First-principles data

We ran r²SCAN+D3(BJ) on monoclinic indium monoselenide (space group C2/m, monoclinic) (remark: doubtful: it relaxed to a cell whose proportions differ from the given one's by over 8%; without LO-TO splitting) and found that its ω_max(Γ) is 222 cm^-1. Experimentally, InSe (gamma (layered), R3m) has a highest zone-centre phonon of 227 cm⁻¹ (Raman).
When monoclinic HfZrGe₂O₈ (space group Cm, monoclinic) (15 GPa) is calculated with PBEsol (remark: without LO-TO splitting), the ω_max(Γ) is 851 cm^-1.